{"formula": "TlCaI3", "sg": "Cmcm", "xc": "r2SCAN+rVV10", "mean atomic volume [Å³ per atom]": 39}
{"formula": "PdCuAl", "sg": "Cmcm", "xc": "r²SCAN", "mean atomic volume [Å³ per atom]": 13}
{"formula": "Ti3InC", "sg": "Cmcm", "xc": "r²SCAN", "mean atomic volume [Å³ per atom]": 15}
{"formula": "Ag6Ga3Al2", "sg": "R-3m", "xc": "r²SCAN", "mean atomic volume [Å³ per atom]": 17}
{"formula": "LiZnFeF6", "sg": "P321", "xc": "r2SCAN+U", "mean atomic volume [Å³ per atom]": 11}
{"formula": "BiCdO2I", "sg": "P21/m", "xc": "r2SCAN+rVV10", "mean atomic volume [Å³ per atom]": 22}
{"formula": "CaLaPd2Pt6B2", "sg": "P6/mmm", "xc": "r²SCAN", "mean atomic volume [Å³ per atom]": 17}
{"formula": "Rb2In2SnO6", "sg": "C2/m", "xc": "r²SCAN", "mean atomic volume [Å³ per atom]": 16}
{"formula": "BaPdAuIn", "sg": "R3m", "xc": "r²SCAN", "mean atomic volume [Å³ per atom]": 27}
{"formula": "Pa2UO7", "sg": "R-3m", "xc": "r²SCAN", "mean atomic volume [Å³ per atom]": 14}
{"formula": "C6H7ClO4S", "sg": "P212121", "xc": "r2SCAN+rVV10", "mean atomic volume [Å³ per atom]": 10, "measured": "volume = 10.61 Å³/atom (100 K, diffraction)"}
{"formula": "La11Cu4Al9", "sg": "Cmmm", "xc": "r²SCAN", "mean atomic volume [Å³ per atom]": 25}